DFT results

At the OFR2 level, alpha-NiS (space group P63/mmc) shows a C33 of 225 GPa, a C44 of 9.0 GPa and a C66 of 19.7 GPa.

According to r2SCAN+rVV10, smithsonite (ZnCO3) (space group R-3c) has a C33 of 170 GPa, a C44 of 48.5 GPa and a C66 of 77.8 GPa.

At the DFT (PBEsol) level, hexagonal CSTi2 (space group P6_3/mmc) shows a C33 of 381 GPa, a C44 of 180 GPa and a C66 of 126 GPa.

At the PBE0 level, CsCl-type ClH4N (space group P-43m) shows a C33 of 44.4 GPa, a C44 of 10.0 GPa and a C66 of 10.0 GPa.

At the DFT (PBEsol) level, cubic FeS2 shows a C33 of 458 GPa, a C44 of 126 GPa and a C66 of 126 GPa. Experiment gives it a C44 of 109.4 GPa (cubic, single crystal).

At the AM05 level, cubic F3KMn shows a C33 of 110 GPa, a C44 of 23.9 GPa and a C66 of 23.9 GPa. Experiment gives it a C44 of 27.27 GPa (perovskite, 293 K, sound velocity).

According to r2SCAN0, trigonal Ge3O11Pb5 (space group P3) has a C33 of 84.2 GPa, a C44 of 21.4 GPa and a C66 of 22.5 GPa. In the lab, it shows a C33 of 93 GPa (298 K, ultrasonic pulse superposition), a C44 of 22.3 GPa (298 K, ultrasonic) and a C66 of 21.1 GPa (298 K, ultrasonic).

At the r2SCAN+D3 level, zircon-type O4PTb shows a C33 of 386 GPa, a C44 of 76.3 GPa and a C66 of 15.9 GPa.